PtIrW2 in Cmmm by PET-MAD-S 1.6 (machine-learned potential) => lowest optical phonon frequency at Γ (imaginary shown as negative) 43.32 cm^-1
SnBr2 in C2/m, at 6 GPa by r²SCAN+rVV10 => lowest optical phonon frequency at Γ (imaginary shown as negative) 38.42 cm^-1
PbSn3Rh2 in Fmm2, pressurized to 3 GPa by DFT-PBEsol => lowest optical phonon frequency at Γ (imaginary shown as negative) 87.13 cm^-1
Ag2Cu2TiS4 in I-42m by DFT-PBEsol => lowest optical phonon frequency at Γ (imaginary shown as negative) 51.98 cm^-1, relative permittivity ε_r (electronic contribution, averaged over directions) 8.521, orientationally averaged refractive index in the long-wavelength limit 2.919
Hf2SiGeO8 in C222 by DFT-r2SCAN => lowest optical phonon frequency at Γ (imaginary shown as negative) 98.87 cm^-1, relative permittivity ε_r (electronic contribution, averaged over directions) 3.779, orientationally averaged refractive index in the long-wavelength limit 1.944
Al4CdAs4S in R3m, ε_biax = +1.5% in the (0001) plane by DFT-PBEsol => lowest optical phonon frequency at Γ (imaginary shown as negative) 39.94 cm^-1
L12 Mn3Ge in Pm-3m, -1.2% uniaxial deformation along [001] by CHGNet 0.3.0 (machine-learned potential) => lowest optical phonon frequency at Γ (imaginary shown as negative) -87.00 cm^-1
indium orthophosphate (InPO4) in Cmmm, +5.4% shear deformation between [010] and [100] by SevenNet-l3i5 (machine-learned potential) => lowest optical phonon frequency at Γ (imaginary shown as negative) -112.0 cm^-1
TiAl2MgO6 in R3, -2.4% uniaxial deformation along [0001] by MACE-MPA-0 (machine-learned potential) => lowest optical phonon frequency at Γ (imaginary shown as negative) 233.4 cm^-1
AlIn2ScN4 in Cmmm, pressurized to 6 GPa by DFT-PBEsol => lowest optical phonon frequency at Γ (imaginary shown as negative) 125.6 cm^-1, orientation-averaged phonon thermal conductivity at room temperature 8.120 W/mK, average lattice thermal conductivity of the isotopically pure crystal at room temperature 8.124 W/mK
ThCs2Cl4IBr in Cm by DFT-HSE06 => lowest optical phonon frequency at Γ (imaginary shown as negative) 18.82 cm^-1
Al4PAs2Sb in I-42m, +2% uniaxial deformation along [100] by PET-OMat-S (machine-learned potential) => lowest optical phonon frequency at Γ (imaginary shown as negative) 87.16 cm^-1, orientation-averaged phonon thermal conductivity at room temperature 30.38 W/mK, lattice thermal conductivity perpendicular to the c axis at room temperature 31.59 W/mK, lattice contribution to the c-axis thermal conductivity at room temperature 27.96 W/mK, average lattice thermal conductivity of the isotopically pure crystal at room temperature 30.75 W/mK
3R-WS2 in R3m, +1% uniaxial strain along [11-20] by rev-vdW-DF2 => lowest optical phonon frequency at Γ (imaginary shown as negative) 289.2 cm^-1, orientation-averaged phonon thermal conductivity at room temperature 115.4 W/mK, lattice thermal conductivity perpendicular to the c axis at room temperature 171.5 W/mK, average lattice thermal conductivity of the isotopically pure crystal at room temperature 155.8 W/mK [measured: unstrained WS2 (P63/mmc): thermal conductivity 53 W/(m K) (bilayer), thermal conductivity 124 W/(m K) (in the basal plane, 295 K)]
GaIn4N5 in R3m by DFT-PBEsol => lowest optical phonon frequency at Γ (imaginary shown as negative) 52.60 cm^-1, orientation-averaged phonon thermal conductivity at room temperature 52.36 W/mK, lattice thermal conductivity perpendicular to the c axis at room temperature 58.42 W/mK, average lattice thermal conductivity of the isotopically pure crystal at room temperature 53.19 W/mK [measured: In0.80Ga0.20N (alloy, P63mc): thermal conductivity 5.1 W/(m K) (film, 302 nm, 295 K, time-domain thermoreflectance), thermal conductivity 5.3 W/(m K) (film, 723 nm, 295 K, time-domain thermoreflectance)]
NiCoHfSi3 in R3m, ε_biax = +0.5% in the (0001) plane by DFT-r2SCAN => lowest optical phonon frequency at Γ (imaginary shown as negative) 111.0 cm^-1
ZnCr6Si in P4/mmm by DFT-r2SCAN (remark: doubtful) => lowest optical phonon frequency at Γ (imaginary shown as negative) 135.2 cm^-1